formula & space group & case & method & volume per atom [A^3/atom] & experimental value \\
\hline
TaNb3O8 & C2/m, #12 & - & GGA-PBEsol & 11.7 & - \\
TaW2N3 & Cm, #8 & - & MACE-MPA-0 (machine-learned potential) & 10.2 & - \\
RuCuAl4 & P4/mmm & - & r²SCAN & 16.4 & - \\
VMn3Al2 & R-3c, #167 & - & GGA-PBE & 12.8 & - \\
MgZnO2 & R-3m, #166 & - & GGA-PBEsol & 9.5 & - \\
silver(I) carbonate (Ag2CO3) & C2/m, #12 & - & RPBE & 15.2 & Ag2CO3 (P21/m): volume 12.57 Å³/atom (diffraction) \\
GdTeF & Pnma & - & PBE+U & 26.4 & - \\
TiSi2O6 & C222, #21 & 33% unlike-species pairs, C222 ordering & LDA & 15.3 & - \\